Calculated properties

Task: estimate the DFT (PBEsol) result for a gamma-NOTa(001) slab (12.8 Å film).
Answer: ionization energy 6.10 eV

Task: estimate the DFT (PBE) result for a TeZn(110) slab (6.6 Å film).
Answer: ionization energy 5.25 eV
As measured, it has an ionisation energy of 5.75 eV ((110) face).

Task: estimate the PBE+D3(BJ) result for a monoclinic Cl$_{3}$GeRb(100) slab [P2$_{1}$/m] (10.9 Å film).
Answer: ionization energy 5.74 eV

Task: estimate the HSE06 hybrid DFT result for a (010) slab of InN$_{3}$ScY (about 7 Å thick (on the ordered crystal's own axes), with Al for the outermost Y).
Answer: ionization energy 5.22 eV

Task: estimate the HSE06@PBE result for a tetragonal Bi$_{2}$O$_{2}$Se(101) slab [I4/mmm] (11.1 Å film).
Answer: ionization energy 5.14 eV
In experiments on Bi2O2Se (I4/mmm), the ionisation energy is 5.1 eV (n-type, valence band level).

Q: What does HSE06@PBE give for a ferroelectric orthorhombic O$_{2}$Zr(100) slab (7.9 Å film)?
A: The ionization energy is 8.54 eV.

Q: What does r2SCAN meta-GGA give for the (10-10) surface of In6SbAs2P3 [P31m] (6.5 Å film)?
A: The ionization energy is 5.38 eV.

Task: estimate the DFT (PBE) result for a rhombohedral AlGaO$_{3}$(0001) slab [R$\bar{3}$] (8.9 Å film).
Answer: ionization energy 6.54 eV